We ran r²SCAN on the point defect Sn_{Al} in AlNb2C MAX phase (space group P63/mmc) (12.5% Sn doping) and found that its unit-cell parameter a is 3.117 Å, its cell length c is 13.98 Å, its average distance from the impurity site to the 12 nearest atoms is 3.015 Å and its relative change in volume per atom is 1.110 %.

We ran r²SCAN on δ-Ni2Si and found that its unit-cell parameter a is 4.938 Å, its length of lattice vector b is 3.702 Å and its cell length c is 7.003 Å. When it is measured, a = 4.992, b = 3.741, c = 7.061 Å (on the paper's own axes).

We ran r²SCAN on Ru2LaGe2 (space group I4/mmm) and found that its unit-cell parameter a is 4.308 Å, its cell length c is 10.14 Å, its volumetric mass density is 8.582 g/cm^3, its average nearest-neighbor distance is 2.615 Å and its minimum interatomic distance is 2.438 Å. Experimentally, it has a = 4.314, c = 10.129 Å (polycrystal, X-ray diffraction).

When In substituting for Pd (4-fold site) in ZrPd6Si4 (space group P-6m2) (1 in 18) is calculated with r²SCAN, the unit-cell parameter a is 7.169 Å, the cell length c is 3.757 Å, the average distance from the impurity site to the 4 nearest atoms is 2.623 Å and the relative change in volume per atom is 1.706 %.

When the point defect In_{Ru} in Sn2Ru (space group I4/mcm) (sublattice concentration 1/8) is calculated with r²SCAN, the unit-cell parameter a is 6.521 Å, the cell length c is 5.742 Å, the average distance from the impurity site to the 10 nearest atoms is 2.948 Å and the relative change in volume per atom is 3.640 %.

We ran r²SCAN on the point defect La_{Y} in Ga3Cu4PtY2 (space group P-4m2) (sublattice concentration 1/8) (remark: doubtful: the cells may differ in a second way, such as a distortion that only some of them made, so their differences needn't come from the stated change) and found that its unit-cell parameter a is 4.083 Å, its cell length c is 10.23 Å, its average distance from the impurity site to the 16 nearest atoms is 3.240 Å and its relative change in volume per atom is 1.438 %.

When the point defect Hf_{Sc} in Zn3Pt2Sc (space group P6/mmm) (sublattice concentration 1/6) is calculated with r²SCAN, the unit-cell parameter a is 5.093 Å, the cell length c is 4.289 Å, the average distance from the impurity site to the 6 nearest atoms is 2.924 Å and the relative change in volume per atom is -0.301 %.

When Cu2Sr2SSeF2 (space group P4mm) is calculated with HSE, the unit-cell parameter a is 4.016 Å, the cell length c is 8.813 Å, the volumetric mass density is 5.273 g/cm^3, the average nearest-neighbor distance is 2.461 Å and the mean S–neighbor distance (4 nearest neighbors) is 2.418 Å.